Computed values

Q: What does r2SCAN+rVV10, from the Fermi surface give for tetragonal NdPt<sub>2</sub>O<sub>4</sub> [P4<sub>2</sub>/mmc]?
A: The mean plasma frequency is 3.42 eV.

Q: What does r2SCAN+rVV10, from the Fermi surface give for monoclinic Y<sub>4</sub>C<sub>4</sub>I<sub>3</sub> [C2/m]?
A: The mean plasma frequency is 2.87 eV.

Task: estimate the r2SCAN+rVV10, from the Fermi surface result for PrRh3Si2 [Imma].
Answer: mean plasma frequency 2.86 eV

Task: estimate the r2SCAN, from the Fermi surface result for hexagonal YZnSn [P6<sub>3</sub>/mmc].
Answer: mean plasma frequency 2.21 eV

Q: What does r2SCAN+rVV10, from the Fermi surface give for covellite copper(II) sulphide?
A: The mean plasma frequency is 3.47 eV.
As measured, CuS (P63/mmc) has a plasma energy of 4.02 eV (nanostructure, Drude fit).

Task: estimate the r2SCAN, from the Fermi surface result for TiRh [P4/mmm].
Answer: mean plasma frequency 5.29 eV

Task: estimate the r2SCAN+rVV10, from the Fermi surface result for hexagonal CsZr<sub>3</sub>RuSb<sub>3</sub> [P6<sub>3</sub>/m].
Answer: mean plasma frequency 2.17 eV

Q: What does r2SCAN, from the Fermi surface give for Zr6RuBi2 [P-62m]?
A: The mean plasma frequency is 2.93 eV.